Task: estimate the PET-MAD-S 1.6 (machine-learned potential) result for Ba2K5Sb3 (space group I4/mmm, No. 139).
Answer: B_0 15 GPa

Task: estimate the rev-vdW-DF2 result for a two-dimensional crystal of rhombohedral germanium selenide (space group R3m, No. 160) (thickness of 5 layers).
Answer: cleavage energy 1.00 J m-2

Task: estimate the PBE result for the (10-10) surface of WC (space group P63/mmc) (10.1 Å film).
Answer: mean distance to the closest neighbouring atom 2.165 Å, film thickness t from the outermost nuclear positions 8.812 Å and shortest nearest-neighbor distance 2.112 Å

Q: What does PBEsol give for the (001) face of B20-type manganese monogermanide (d_slab = 4.7 Å)?
A: The spin polarization near the Fermi level is -24.63 % and the largest single-site spin moment (m_max) is 2.752 Bohr magnetons.

Q: What does optB88-vdW give for the (110) surface of B2 FeRh (space group Pm-3m) (8.5 Å film)?
A: The work function is 4.78 eV.

Q: What does PBE give for the (100) face of AlGaAs2 (space group Pmn21, No. 31) (d_slab = 4.1 Å)?
A: The mean distance to the closest neighbouring atom is 2.429 Å, the film thickness t from the outermost nuclear positions is 2.487 Å and the shortest nearest-neighbor distance is 2.422 Å.

Q: What does PBE+D3(BJ) give for a two-dimensional crystal of InPN2 (space group P3m1, No. 156) (thickness of 3 layers) (remark: doubtful)?
A: The cleavage energy is 0.37 J m-2.

Task: estimate the r2SCAN result for BiSb3SeTe5 (space group Cm, No. 8) (remark: doubtful: it includes the strain energy of another functional's geometry).
Answer: ΔH_f -0.16 eV atom⁻¹

Q: What does RPBE give for SnPd2Li (space group Fm-3m, No. 225)?
A: The calculated bandgap is 0.00 eV.

Task: estimate the PBE+D3(BJ) result for a P substitutional on S (P_S) (site 3 of 4) in Mo3WS8 (space group Pmm2, No. 25) (1 of 16 replaced).
Answer: substitution energy 1.79 eV

Q: What does rigid-ion Morse (force field) give for AlZnScO4 (space group R3m, No. 160) (remark: without LO-TO splitting)?
A: The highest optical phonon frequency at Γ is 795 1/cm.

Q: What does PW91 give for a neutral Ge vacancy defect (Vac_Ge) (site 6 of 9) in Ge9Sn (space group R3m, No. 160) (30-atom supercell, Sn-rich conditions) (remark: doubtful: it includes the strain energy of another functional's geometry)?
A: The defect formation enthalpy ΔH_f is 1.97 eV.

Q: What does SevenNet-0 (machine-learned potential) give for Pb3EuTe4 (space group Pm-3m, No. 221)?
A: The B_0 is 37 GPa.

Q: What does r2SCAN give for the (10-10) surface of Ga3PAs2 (space group P63mc) (10.2 Å film)?
A: The IP is 5.15 eV.

Q: What does SevenNet-0 (machine-learned potential) give for a Te substitutional on S (Te_S) (next to 3 Cd and 1 Hg) in CdHgS2 (space group P63mc, No. 186) (1 of 16 replaced)?
A: The substitution energy is 0.40 eV.

Measurements on TiC (Fm-3m) find a volume of 10.13 Å³/atom (diffraction).
Task: estimate the PBEsol result for B3 titanium carbide.
Answer: volume 12.9 Å³/atom